Fe2TaGa (110) surface [Fm-3m], non-spin-polarized | r²SCAN+rVV10 | work function Φ: 4.70 eV
wurtzite MnSe | HSE06 | calculated E_gap: 3.33 eV; vs measured: MnSe (P63mc): band gap 3.5 eV (nanostructure, optical gap)
TiV9O25 [P1] | r²SCAN+U | ρ: 3.30 g/cm^3 | energy above the convex hull of competing phases: 31 meV/atom
CdZn2Be2S5 [C2] | r²SCAN | ρ: 3.83 g/cm^3 | energy above the convex hull of competing phases: 29 meV/atom | atomisation energy per atom: 3.64 eV per atom
Be7C2N2 [Fd-3m] | r²SCAN | shear modulus μ: 227 GPa | Young's modulus: 504 GPa
SrPb2V2O8 [R-3m] | HSE06 | calculated E_gap: 4.38 eV
CaCdAlSiAs [P3m1] | HSE06 | calculated direct gap Eg^dir: 0.95 eV
MgAl2SiP4 [Pmn21] | r²SCAN | ρ: 2.30 g/cm^3 | energy above the convex hull of competing phases: 7 meV/atom | atomisation energy per atom: 4.02 eV per atom
MgNb2O6 [P-3] | HSE06 | calculated direct gap Eg^dir: 5.16 eV; vs measured: MgNb2O6 (Pbcn): optical gap 4.2 eV (single crystal, 15 K, optical absorption edge)
CsNaLi6Si8O20 [P-1] | r²SCAN+rVV10 | weighted surface energy of the Wulff shape: 0.56 J/m² | dominant facet family's share of the equilibrium crystal shape (ECS) area: 61 % | flatness of the Wulff construction: 3.72 | elongation of the Wulff shape: 1.23 | particle sphericity from the Wulff construction: 0.65 | nanoparticle formation energy (size 5 nm): -2.731 eV per atom
NbV3Re4 [I4/mmm] | r²SCAN | ρ: 14.25 g/cm^3 | energy above the convex hull of competing phases: 44 meV/atom | atomisation energy per atom: 6.70 eV per atom | DOS at the Fermi level: 0.39 per eV per atom
Mg2TlSn2As5 (011) surface [C2] | r²SCAN (remark: may be polar) | surface energy σ: 0.58 J/m²
Y2ZnSe4 [Cmcm] | G0W0 with spin-orbit coupling | calculated E_gap: 2.68 eV
Pb2Ta2O7 (11-1) surface [C2/c] | r²SCAN+rVV10 | surface energy σ: 0.92 J/m²
Pm2O3 [C2/m] | r²SCAN | E_f: -3.69 eV per atom
Ta6V13WS38 [P-3] | HSE06 | calculated E_gap: 0.00 eV
MgAuGa [Pnma] | r²SCAN | ρ: 8.93 g/cm^3 | energy above the convex hull of competing phases: -30 meV/atom | atomisation energy per atom: 3.10 eV per atom | DOS at the Fermi level: 0.30 per eV per atom
Sr16AlHf7O32 [Pm] | PBE0 | ρ: 6.33 g/cm^3 | energy above the convex hull of competing phases: 34 meV/atom
CaMgSeS [R3m] | r²SCAN+rVV10 | net magnetization: 0.00 μ_B/atom
SrPd4Sn12 [Im-3] | r²SCAN+rVV10 | net magnetization: 0.00 μ_B/atom
RbCa5Ta2Nb4O19 [Pmc21] | r²SCAN | E_f: -3.10 eV per atom
Cs2PdSe2 [P21/m] | r²SCAN+rVV10 | ρ: 4.92 g/cm^3 | energy above the convex hull of competing phases: 83 meV/atom | atomisation energy per atom: 3.26 eV per atom
HP-Bi2O3 [P31c], (10-10) surface | r²SCAN | surface energy σ: 0.40 J/m²
Ba24RhN7F24 [Cm] | r²SCANh | calculated Eg^SOC: 2.03 eV | ρ: 5.08 g/cm^3 | energy above the convex hull of competing phases: 66 meV/atom